Computed values

crystal & symmetry & experiment & theory & remark & result \\
\hline
Mg-In-Sn compound Mg$_{6}$InSn$_{5}$ & Immm & - & r2SCAN & - & nearest neighbours (Mg–Sn) 3.14 Å; nearest neighbours (Mg–In) 3.18 Å \\
Na$_{3}$Ca$_{2}$UO$_{6}$ (sodium calcium uranium oxide) & C2/m & - & r2SCAN+U & - & energy above hull 0.0 meV/atom; density 4.84 g/cm³ \\
Ni-Pd-Cu compound Ni$_{2}$Pd$_{8}$Cu & C2/m & - & r2SCAN & - & site moments (Ni) 1.19 μB; site moments (Cu) 0.04 μB \\
CrI2 & C2/m & CrI2 (Cmc21): ordered moment = 2.95 μB (for Cr, 8 K, time-of-flight neutron powder diffraction) & r2SCAN+U+rVV10 & - & largest spin moment within a sphere 3.73 μB \\
YSc$_{2}$ZrN$_{4}$ (yttrium scandium zirconium nitride) & P2/m & - & r2SCAN & - & mean Bader charge (Y) 1.88 e; mean Bader charge (Sc) 1.84 e; mean Bader charge (Zr) 2.15 e; mean Bader charge (N) -1.93 e \\
Ag$_{5}$CrBr$_{8}$ (silver chromium bromide) & Cmmm & - & r2SCAN+U+rVV10 & - & mean Bader charge (Ag) 0.53 e; mean Bader charge (Cr) 1.49 e; mean Bader charge (Br) -0.52 e \\
NaTlCaBr4 & Imma & - & r2SCAN+rVV10 & - & field gradient Vzz (Ca) 1.39 ×10²¹ V/m²; field gradient's asymmetry (Ca) 0.52; quadrupole coupling size (Ca) 1.37 MHz; highest NQR line (Ca) 0.286 MHz \\
Tl$_{4}$HgF$_{4}$ (thallium mercury fluoride) & I4/m & - & r2SCAN+rVV10 & - & formation energy -1.63 eV per atom \\
Am$_{2}$Ra$_{3}$O$_{5}$Te & Pmmm & - & HSE06 & - & calculated band gap 2.41 eV \\
Ca-Cu-Ag compound Ca$_{3}$CuAg$_{2}$ & Pnma & - & r2SCAN & - & formation energy -0.23 eV per atom \\
Ru$_{4}$Cu$_{3}$PrO$_{12}$ & Im$\bar{3}$ & - & r2SCAN & 4f moments left out & log moment slope with log volume 1.06; hydrostatic bulk modulus 236 GPa \\
BaMnS$_{2}$ (barium manganese sulfide) & P4/nmm & - & r2SCAN+rVV10 & - & mean Bader charge (Ba) 1.49 e; mean Bader charge (Mn) 1.16 e; mean Bader charge (S) -1.33 e \\